Computed values

| compound | symmetry | case | theory | remark | result | measured |
|---|---|---|---|---|---|---|
| NiCuAl2 | P-6m2, no. 187 | - | rSCAN | - | volume 13 A^3/atom | - |
| In2Al5PAs6 | Cm, no. 8 | - | GGA-PBE | - | directional harmonic mean hole mass ⟨1/mh*⟩⁻¹ 0.196 m₀ | - |
| Y2Ga2AlInN6 | P1 | -0.8% biaxial strain in the (001) plane | GGA-PBE | - | theoretical min. direct gap 2.253 eV | - |
| HfTa2Nb2N5 | I4mm, no. 107 | +1.5% biaxial strain in the (001) plane, other dimensions held | GGA-PBEsol | - | mean nearest-neighbour distance 2.195 Å; longest N–neighbour distance in the first coordination sphere 2.366 Å | - |
| Bi3SbSe6 | - | two-dimensional (2D) nanosheet, -1% uniaxial strain in its plane, at right angles to a shortest lattice vector | GGA-PBEsol | - | electron affinity (EA) 5.1 eV | - |
| Cr3AlB4 | Pmmm, no. 47 | +3% uniaxial strain along [010] | GGA-PBEsol | - | electronic density of states near the Fermi level (within about 0.2 eV) 0.493 states/eV per atom; elastic strain energy 11.55 meV atom⁻¹; uniaxial tensile stress (negative in compression) 14.33 GPa | - |
| SmCo2Al3 | P6/mmm, no. 191 | +1.5% biaxial strain in the (0001) plane, other dimensions held | GGA-PBEsol | doubtful: the cells may be in different spin or electronic states, so their differences needn't come from the stated change | electronic density of states near the Fermi level (within about 0.2 eV) 2.074 states/eV per atom; spin polarization around the Fermi energy 68.60 % | - |
| OsTcO6 | P4/mmm, no. 123 | +0.5% uniaxial strain along [001] | GGA-PBEsol | - | volume 13 A^3/atom | - |
| ZnFeCoO4 | P4122, no. 91 | - | PBE+U | - | volume 10 A^3/atom | - |
| CdSnN2 | R3m, no. 160 | at 3 GPa | GGA-PBE | - | volume 16 A^3/atom | - |
| SrAg5 | P6/mmm | - | RPBE | - | volume 23 A^3/atom | volume 21.29 Å³/atom (diffraction) |
| CaZrNi4Ge4 | C2/m, no. 12 | - | PET-OMat-S (machine-learned potential) | - | lowest optical phonon frequency at Γ (imaginary shown as negative) 57.59 cm-1 | - |
| RhAg4 | P-1, no. 2 | on the lattice of CoAg4 | GGA-PBEsol | - | electronic density of states near the Fermi level (within about 0.4 eV) 0.552 states/eV per atom | - |
| PbGeCSe | R3m, no. 160 | at 2 GPa | r²SCAN | - | a-axis length 3.698 Å; lattice constant c 24.07 Å; density ρ 6.479 g/cm³; mean nearest-neighbour distance 2.131 Å; mean radius of the first coordination shell around the germanium site 1.817 Å | - |
| Sb3InSe2Te4 | - | two-dimensional (2D) nanosheet | GGA-PBE | doubtful | electron affinity (EA) 4.4 eV | - |
| CoB | Pnma, no. 62 | -0.75% biaxial strain in the (001) plane | rev-vdW-DF2 | doubtful | electronic density of states near the Fermi level (within about 0.2 eV) 0.161 states/eV per atom | - |
| ZrNiSi4 | R-3m, no. 166 | - | GGA-PBE | - | electronic density of states near the Fermi level (within about 0.2 eV) 0.284 states/eV per atom | - |
| SrCaZr2O6 | P4/mmm, no. 123 | - | rigid-ion Morse (force field) | - | volume 14 A^3/atom | - |
| GeSe | - | sheet | GGA-PBE | - | theoretical bandgap 1.1 eV | - |
| TiO2 | Fd-3m, no. 227 | - | revPBE | - | theoretical min. direct gap 3.265 eV | TiO2 (anatase, I41/amd): smallest direct gap 3.5 eV |
| InP3O9 | Cc | - | PBE0@PBE | - | theoretical bandgap 7.1 eV | InP3O9 (phase not stated): band gap 5.6 eV |
| La2TiScO6 | P4/mmm | - | LDA | - | density ρ 6.350 g/cm³; mean nearest-neighbour distance 2.115 Å; a-axis length 3.936 Å; lattice constant c 7.876 Å; avg. NN distance at the Sc site (6 neighbors) 1.986 Å | - |
| Li2InScO4 | P-3m1 | - | MACE-MPA-0 (machine-learned potential) | - | heat of formation -2.4 eV per atom | - |
| Nb4AlC3 MAX phase | - | +1.5% uniaxial strain along [1-100] | GGA-PBE | - | theoretical bandgap 0.0 eV | unstrained Nb4AlC3 (Ti4AlN3 type, P63/mmc): band gap 0 eV (metallic, no gap) |